When AgSbSe₂ [No. 156] is calculated with PBE, the calculated smallest direct gap is 0.566 eV. When AlB₃N₃P [No. 156] is calculated with PBE+D3(BJ), the lowest optical phonon at the zone centre (negative if imaginary) is 86.07 cm⁻¹. We ran PW91 on intermetallic RuPd [No. 123] (remark: doubtful: it includes the strain energy of another functional's geometry) and found that its energy of formation is 0.26 eV per atom. When Ga₃PAs₂ [No. 156] (P3m1 order with 33% unlike pairs) is calculated with PBEsol, the energy relative to the P63mc order is 0.004 meV/atom. When Nb3WO8 [Immm] (-0.5% uniaxial strain along [010]) is calculated with PBEsol, the density of states within about 0.4 eV of the Fermi level is 0.459 states/eV per atom, the energy relative to the unstrained cell is 0.511 meV/atom and the uniaxial stress, positive in tension is -2.650 GPa. When GeSiN₂O [No. 8] (-1.5% biaxial strain in the (001) plane) is calculated with GW (G0W0@PBE), the calculated smallest direct gap is 5.934 eV. When intermetallic IrAl₃ [No. 166] (-2.4% uniaxial strain along [1-100], other dimensions held) is calculated with PBEsol, the density of states within about 0.2 eV of the Fermi level is 0.378 states/eV per atom, the energy relative to the unstrained cell is 6.290 meV/atom and the uniaxial stress, positive in tension is -5.764 GPa. We ran LAK on BiTiO₃ (bismuth titanium oxide) [No. 99] and found that its calculated band gap is 0.00 eV. When CaFe₂O₄ (calcium iron oxide) [No. 63] is calculated with PBEsol, the volume is 10.2 Å³ per atom. We ran PBEsol on MgCd₂Te₃ (magnesium cadmium telluride) [No. 156] (+2% biaxial strain in the (0001) plane, other dimensions held) (remark: doubtful) and found that its mean electronic relative permittivity is 7.965. We ran LDA on IrNiSi (iridium nickel silicide) [No. 216] and found that its volume is 13.5 Å³ per atom. We ran PET-OMat-S (machine-learned potential) on ordered Ta₀.₅Nb₀.₅Ru [No. 99] (remark: without LO-TO splitting) and found that its top optical phonon is 205 cm⁻¹. We ran MACE-MPA-0 (machine-learned potential) on MgCo6Sn6 [P6/mmm] and found that its energy of formation is -0.05 eV per atom. We ran HSEsol on PdSeS [Pca21] (+1.6% biaxial strain in the (001) plane) and found that its calculated band gap is 0.00 eV. Measurements on unstrained PdSeS (alloy, Pbca) find a band gap of 0.65 eV. We ran rev-vdW-DF2 on ordered MnSe₀.₅Te₀.₅ [No. 99] and found that its calculated band gap is 0.00 eV. As measured, MnSe0.5Te0.5 (alloy, P63mc) has a band gap of 2.7 eV (film, UV-visible optical transmission). When Sc3GaN4 [P4/mmm] (+1.2% shear strain between [100] and [001]) is calculated with PBEsol, the energy relative to the unstrained cell is 0.769 meV/atom and the shear stress is 1.903 GPa. When ordered ZnS₀.₂₅Se₀.₂₅Te₀.₅ [No. 156] is calculated with LDA, the energy of formation is -0.40 eV per atom. We ran PBEsol on InBSb₂ [No. 115] and found that its volume is 25.4 Å³ per atom. When ZnCd₂F₂Br₄ [No. 123] is calculated with SCAN, the calculated band gap is 1.95 eV. When LiReO₄ (lithium rhenium oxide) [No. 227] is calculated with PBE (remark: without LO-TO splitting), the top optical phonon is 976 cm⁻¹. When NaCl [P63/mmc] (started as P-62m) is calculated with PBEsol, the calculated band gap is 4.25 eV. When NaCl (NaCl structure, Fm-3m) is measured, the band gap is 8.61 eV. When ordered InSe₀.₅S₀.₅ [No. 164] is calculated with PBE+D4, the mean electron mass is 0.09 electron masses. We ran PBE+D3(BJ) on In₂PI [No. 156] (at 1.5 GPa) and found that its volume is 27.2 Å³ per atom. We ran PBEsol on Ga₂MnGeTe₅ [No. 156] (remark: doubtful: it includes the strain energy of another functional's geometry) and found that its energy of formation is -0.14 eV per atom.